DFT results

HSE06@PBE run on rubidium sulfide Rb₂S₃ (No. 36) finished: calculated VBM–CBM gap = 2.35 eV
DFT-PBE run on InGaAl2Sb4 (P1), P1 order with 58% unlike pairs (remark: doubtful: it includes the strain energy of another functional's geometry) finished: ΔEf = -0.15 eV per atom
DFT-PBE run on intermetallic CrFeHgZn (No. 99), at a pressure of 4 GPa (remark: not the ground state) finished: net magnetic moment μ = 1.41 μ_B/atom
PBE+D3 run on PbHg6Te7 (R3m) finished: cell volume per atom = 37.6 Å³/atom
DFT-PBEsol run on GeSi₄C₅ (No. 119) finished: calculated smallest direct gap = 1.449 eV
DFT-PBEsol run on zinc-blende CdTe (F-43m), +1% biaxial strain in the (110) plane (remark: without LO-TO splitting) finished: highest-frequency Γ mode without LO–TO splitting = 140 cm^-1 [measured: unstrained CdTe (F-43m): highest zone-centre phonon = 141 cm⁻¹ (Raman scattering)]
MACE-MPA-0 (machine-learned potential) run on intermetallic AuAl (No. 221) finished: ΔEf = -0.26 eV per atom [measured: AuAl (phase not stated): formation enthalpy = -18.5 kcal/mol (298 K)]
PET-OMat-S+D3(BJ) (machine-learned potential) run on FeTeS (No. 31), [001], [100] shear strain component = +2.25% finished: E(ε) − E(0) = 1.578 meV atom⁻¹, shear stress τ = 1.435 GPa